DFT results

Compound, Symmetry, Case, Method, Remark, Result, experiment
Ni₂AgSn₄(101̄1) surface, R3̄m, slab thickness = 10.9 Å, r2SCAN+rVV10, -, calculated Eg 0.0 eV, -
HfNb₃CN₂, C2, -, SG4, -, density of states within about 0.4 eV of the Fermi energy 0.410 states/eV per atom, -
gamma-GaSe, R3m, "Te substituting for Se (site 2 of 2), 1 in 14", RS-DDH, -, calculated max. energy gap near EF 1.749 eV; calculated occupied-unoccupied gap 1.749 eV, undoped GaSe (R3m): band gap = 2.0 eV
Cu2Pt3Ag4, Imm2, -, EAM (force field), -, polycrystalline transverse sound velocity 1.927 km s⁻¹; Debye temperature from elastic wave velocities 262.7 K, -
chalcopyrite copper gallium ditelluride, -, "Pt on the Cu site, 1 of 8 replaced", SevenNet-0 (machine-learned potential), -, substitution energy E_sub -0.1 eV, -
Bi3Te2S, P-3m1, "Au substituting for Bi (next to 3 S), 1 in 18", PBEsol, doubtful: it includes the strain energy of another functional's geometry, substitution energy E_sub 1.6 eV, -
BiAsSe, Pnma, "(110) surface, 3.5 Å film", r2SCAN+D3(BJ)-ATM+SOC, -, calculated Eg 0.3 eV, -
KGa₃, F222, "Pb on the Ga site (4-fold site), 1 of 18 replaced", rev-vdW-DF2, -, calculated occupied-unoccupied gap 0.000 eV, -